First-principles data

2H-tungsten telluride, 2D form, 1-layer by r²SCAN+rVV10 → electron affinity 3.63 eV
rhombohedral IrRu(11-20) slab (R-3m), film thickness 8.1 Å by revPBE → density of states within about 0.2 eV of the Fermi level 1.341 states/eV per atom
tetragonal zinc orthotitanate by DFT-r2SCAN → lattice constant a 6.012 Å, lattice constant c 8.396 Å; vs measured: a = 6.007, c = 8.415 Å (powder XRD)
rhombohedral BiRh2Zr2Sb (R3m), Se replacing Bi, substituted fraction x = 1/4 by DFT-PBE → lattice constant a 4.494 Å, lattice constant c 22.05 Å, mean distance from the doped site to its 4 nearest neighbours 2.720 Å, change in volume per atom -1.173 %
trigonal AlGaIn2O4 (P-3m1) by DFT-PBEsol → lattice constant a 2.946 Å, lattice constant c 12.98 Å
trigonal W2SeTe3 (P3m1), neutral missing W atom (next to 3 Se and 3 Te), 24-atom host supercell by rev-vdW-DF2 → mean outward shift of the defect site's first shell of neighbours 0.004 Å, largest shift of a host atom 0.261 Å
MoGeSi (I4mm), (110) surface, 4.6 Å film by revPBE (remark: doubtful: it includes the strain energy of another functional's geometry) → surface energy 1.71 J/m2
full-Heusler FeCo2Si(110) slab, film thickness 4.0 Å by DFT-PBE → surface energy 1.97 J/m2
orthorhombic Cd3MgSSeTe2 (Pmm2) by DFT-PBEsol → energy of formation -0.61 eV/atom
trigonal HfSSe (P3m1), 2D form, 1-layer by PW91 → electron affinity 5.10 eV
orthorhombic Ta3CN2 (Amm2) by DFT-r2SCAN → density of states within about 0.4 eV of the Fermi level 0.213 states/eV per atom
BiSbSeTe2 (R3m), sheet, 2 layers by SevenNet-l3i5+D3(BJ) (machine-learned potential) → cleavage energy 0.42 J/m2
cubic perovskite BZO by rigid-ion Morse (force field) → shear modulus (Hill average) 104.3 GPa, Young's modulus (Hill average) 262.3 GPa, elastic constant C11 375.9 GPa, elastic constant C12 82.82 GPa, elastic constant C44 82.81 GPa, Poisson's ratio (Hill average) 0.258; vs measured: shear modulus = 97.2 GPa (polycrystal, 96% dense, 298 K), Young's modulus = 240.5 GPa (polycrystal, 96% dense, 298 K), Poisson's ratio = 0.237 (polycrystal, 96% dense, 298 K)
Sr2TiTaO6 (I4/m), Zr substituting for Ta, 1 in 4 by PET-OMat-S (machine-learned potential) → substitution energy -1.64 eV
monoclinic Sn2MgO3(010) slab (P21/m), film thickness 6.0 Å by PET-OMat-S+D3(BJ) (machine-learned potential) → surface energy 0.85 J/m2
monoclinic manganese phosphorus trisulfide (C2/m), 2D form, 1-layer by rVV10 (remark: not the ground state; doubtful: the gap is so narrow that the bands may be crossed or inverted) → calculated band gap 0.10 eV; vs measured: bulk MnPS3 (monoclinic, C2/m): optical gap = 3.0 eV